Simulation summary

PBE+D3(BJ) run on Bi2SSe2, sheet, parallel bilayer, Se-on-S stacking finished: electron affinity = 5.05 eV
GGA-PBEsol run on GaAlNb6 (space group P-4m2, No. 115), superlattice with a 2 + 2 repeat finished: density of states within about 0.4 eV of the Fermi level = 1.236 states/eV per atom
r²SCAN run on WS2, sheet, bilayer, one layer rotated by 180°, S directly above W finished: calculated band gap = 1.54 eV
DFT-LDA run on HfSSe (space group P63mc) finished: density of states within about 0.4 eV of the Fermi level = 0.241 states/eV per atom
r²SCAN+D3(BJ) run on orthorhombic SiS2 finished: formation energy = -0.83 eV/atom [measured: formation enthalpy = -250 kJ/mol (298 K, thermochemical tables)]
r²SCAN+D3(BJ) run on Bi2SeTe2, sheet, parallel-stacked bilayer, Te on top of Te finished: binding energy of the two layers = 0.316 J/m²
SevenNet-0 (machine-learned potential) run on Mg2ZnCuO4 (space group P-6m2), 1 + 1 superlattice finished: bulk modulus = 132 GPa
MACE-MPA-0+D3(BJ) (machine-learned potential) run on MoS2, sheet, parallel-stacked bilayer, S on top of S finished: binding energy of the two layers = 0.397 J/m²